G₀W₀@r2SCAN run on ordered MgTe₀.₈S₀.₂ in I4̄m2, no. 119, gap: G0W0, wavelength: 589, thickness: 500 finished: computed G0W0 band gap to which the spectrum is shifted = 3.96 eV
G₀W₀@r2SCAN run on α-As2Te3 in C2/m finished: computed G0W0 band gap to which the spectrum is shifted = 0.75 eV, computed G₀W₀ gap = 0.75 eV [experiment: band gap = 1.0 eV (298 K)]
G₀W₀@r2SCAN run on chalcostibite CuSbS2 in Pnma, gap: G0W0, wavelength: 589, thickness: 30 finished: computed G0W0 band gap to which the spectrum is shifted = 1.17 eV [experiment: optical gap = 1.4 eV (taken as an indirect edge, at an unstated temperature, by diffuse reflectance, on a powder)]
G₀W₀@r2SCAN run on Sc3Al5O12 in Ia-3d, gap: G0W0, wavelength: 193, thickness: 500 finished: computed G0W0 band gap to which the spectrum is shifted = 7.11 eV